Calculated properties

- TaSnTe4 [P2/m, no. 10], two-dimensional (2D) nanosheet, layer count 2: rVV10 density of electronic states g(E) within roughly 0.2 eV on either side of the Fermi level 0.375 states/eV per atom
- CaMn2Ge2 [I4/mmm, no. 139], (100)-oriented surface, 7.9 Å thick: DFT (PBEsol) magnetic moment 0.9 μB per atom
- Al3GaO6 [R-3, no. 148]: DFT (PBEsol) lattice constant a 4.830 angstrom, unit cell dimension c 26.29 angstrom, mass per unit volume 4.626 g/cm^3, average nearest-neighbor distance 1.869 angstrom, average distance from Ga to its 6 nearest neighbors 1.996 angstrom
- InAlP2 [P-4m2, no. 115], magnesium-on-aluminum substitution, substitution level 1/8: MACE-MPA-0 (machine-learned potential) substitutional energy 0.3 eV
- silicon(IV) oxide (SiO2) [I-4, no. 82], (110)-oriented surface, 18.8 Å thick: PBE0@PBE calculated Eg^dir 6.448 eV [measured: bulk SiO2 (P42/mnm): optical gap = 8.75 eV (single crystal, 290 K, optical absorption threshold)]
- BaSrHf2O6 [Cmcm]: HSE06 hybrid DFT calculated band gap 5.4 eV
- GaSb, (110) film, about 11 Å thick: SCAN ionization potential (IP) 4.7 eV
- CaMnF4 [I4/mcm, no. 140]: revPBE maximum local spin moment 4.678 Bohr magnetons
- Ag4BrClI2 [I4mm, no. 107], two-dimensional (2D) nanosheet, layer count 2: PBE+D3(BJ) average nearest-neighbor distance 2.741 angstrom, geometric thickness (center to center of the outermost atoms) 9.503 angstrom, mean interlayer d-spacing 5.818 angstrom
- tellurium(IV) oxide (TeO2) [P212121, no. 19]: MACE-MPA-0 (machine-learned potential) volume 17 A^3/atom [measured: volume = 15.23 Å³/atom (diffraction)]
- B1 hafnium(III) nitride: r2SCAN meta-GGA density of electronic states g(E) within roughly 0.4 eV on either side of the Fermi level 0.290 states/eV per atom
- Si3CGe2 [I-4m2, no. 119], (100)-oriented surface, 5.5 Å thick: DFT (PBE) surface formation energy 0.9 J m⁻²